At the PET-OMat-S (machine-learned potential) level, Hf1 N4 V1 Zr2 (space group No. 25) shows a lowest optical phonon at the zone centre (negative if imaginary) of 97.59 cm⁻¹.

At the GGA-PBEsol level, C7 Ta6 Zr1 (space group No. 166) (+1.5% biaxial strain in the (0001) plane) shows a theoretical band gap of 0.0 eV.

According to GGA-PBE, wurtzite gallium(III) nitride has a formation energy of -0.4 eV per atom. Experimentally, it has a formation enthalpy of -160 kJ/mol (298 K, thermochemical tables).

At the HSE06@PBE level, Sn2BiTaO6 (space group Fm-3m) (on the lattice of Pb2BiTaO6) shows a theoretical smallest direct gap of 1.801 eV.